* Ag$_2$NOF$_7$ [C2]: BSE on r2SCAN linear dichroism of the O K edge 14.35 Mb, depth of the O K edge's first peak under the conduction band by the Bethe-Salpeter equation 5.0 eV
* ErSiS [P3m1]: r2SCAN, for the best-conducting or the mean polarisation (remark: above a zero of ε1 at 2.07 eV that is too damped to count) energy of the lowest plasmon for the best-conducting or the mean polarisation 18.50 eV
* H$_4$BN [Amm2]: r2SCAN+rVV10 volume 8 Å³ per atom [experimental value: H4BN (Pbcm): volume 8.30 Å³/atom (180 K, diffraction)]
* Ti$_4$N$_3$ [Cmmm], spin-orbit: if heavy: anisotropic Eliashberg theory in r2SCAN superconducting temperature by anisotropic Eliashberg theory in r2SCAN, with any correction for spin-orbit coupling 2.1 K
* Mo$_3$Nb$_2$Ta [P$\bar{3}$m1], (01$\bar{1}$2) surface: r²SCAN work function 4.5 eV
* AlSbTe [Pnma], (100) surface: r2SCAN+rVV10 surface energy 0.6 J/m²
* HfSe$_2$S [P2$_1$/m]: HSE06 theoretical least direct gap 1.27 eV, theoretical band gap with spin-orbit coupling 1.03 eV
* BiAcO$_4$ [I4$_1$/amd]: r²SCAN volume 15 Å³ per atom
* CoSeO4·H2O [C2/c]: r2SCAN+U density 3.80 g/cm³, energy above competing phases -27 meV/atom
* Nb$_2$TaLiNa$_2$O$_6$ [Cmcm]: HSE06 theoretical band gap 2.4 eV
* Ni$_3$Na$_6$Si$_{34}$ [R$\bar{3}$m], temperature: 300, mass of: Na, mass: 28.1: Boltzmann equation in the hybrid HSE06, with Na's mass set to 28.1 (remark: without scattering by electrons; metallic, and in good metals electrons carry most of the heat; the lattice part leaves out scattering by electrons, so may be too high) lattice thermal conductivity along b at 300 K by the Boltzmann equation in HSE06, with one element's mass changed 4.66 W/(m K), lattice thermal conductivity along c at 300 K by the Boltzmann equation in HSE06, with one element's mass changed 4.77 W/(m K)
* CdPd [P6$_3$/mmc]: r²SCAN net moment 0.0 μB per atom
* BiLiO$_2$ [Pmn2$_1$]: r2SCAN with spin-orbit coupling spin splitting at the valence edge in r2SCAN 1 meV, spin splitting at the conduction edge in r2SCAN 103 meV, valley splitting of the valence edge in r2SCAN 0.000 meV
* MgTaN2 [I41/amd]: r2SCAN, with independent particles film's extinction coefficient k at 193 nm 1.43, film's refractive index n at 193 nm 2.41
* HfWRe2N6 [Cmcm]: HSE06 theoretical band gap 0.5 eV
* Al$_4$SrC$_2$N$_2$ [P4$_2$/m]: r²SCAN volume 12 Å³ per atom
* Ti$_3$B$_2$N$_2$ [R$\bar{3}$m]: r2SCAN with the coupling to phonons Sommerfeld coefficient γ in r2SCAN 5.12 mJ/(mol K²)
* Mn$_2$Nd$_2$O$_7$ [Cmc2$_1$]: r2SCAN+U (remark: 4f moments left out) net moment 0.0 μB per atom
* BaPt2B2 [I4/mmm], (105) surface: LDA surface energy 1.1 J/m²
* SnAgYSe$_3$ [P3m1]: r2SCAN+rVV10 energy of formation -1.1 eV per atom
* PdCaSi$_3$ [I4mm]: GGA-PBEsol net moment 0.0 μB per atom
* Co$_2$CsS$_2$ [I4/mmm]: r²SCAN bulk modulus 49 GPa
* AlSb [Cm]: HSE06 theoretical least direct gap 1.42 eV [experimental value: AlSb (F-43m): smallest direct gap 2.2 eV (Gamma-point gap)]
* YHSe [P$\bar{6}$m2]: G0W0@r2SCAN, before the exciton theoretical band gap by G0W0, before the exciton 2.75 eV
* Mo$_2$NbTa$_3$C$_2$N$_4$ [Pm]: r²SCAN density 11.78 g/cm³, energy above competing phases 31 meV/atom, cohesive energy 7.26 eV/atom, states at Fermi level 0.12 per eV per atom
* ordered Mg$_{0.2}$Hg$_{0.8}$S [I$\bar{4}$m2]: r2SCAN, of the electrons alone, at long wavelengths birefringence 0.177, refractive index 2.884
* La4Al4Ge6Si12O13 [Immm]: r2SCAN with the gap of HSE06, with independent particles film's extinction coefficient k at 365 nm 1.03, film's refractive index n at 365 nm 4.16
* Li2SnSe2Cl2 [R-3m]: r2SCAN with the gap of HSE06, with independent particles film's extinction coefficient k at 193 nm 1.31, film's refractive index n at 193 nm 2.01
* Cu$_2$MgSi$_2$ [I4/mmm]: GGA-PBEsol density 4.67 g/cm³, energy above competing phases 62 meV/atom, states at Fermi level 0.32 per eV per atom
* CrF$_2$ (chromium(II) fluoride) [P4$_2$/mnm]: r²SCAN theoretical band gap 1.4 eV
* Sr2RuPbC24H24Cl8 [P-1]: r2SCAN+rVV10 shear modulus 32 GPa, Young's modulus 78 GPa
* NbMnCo2 [Fm-3m]: r²SCAN bulk modulus 189 GPa